crystal	symmetry	method	remark	volume [Å³/atom]	lab value
Pd2Co6Fe	No. 12	EAM (force field)	-	12.2	-
NiMgO3	No. 62	SevenNet-0 (machine-learned potential)	-	9.4	-
Pd2Ag7	P-31m	r2SCAN	-	16.6	-
alpha-V2O5	Pmmn	HSE06	doubtful: it relaxed to a cell whose proportions differ from the given one's by over 8%	13.8	volume = 12.65 Å³/atom (diffraction)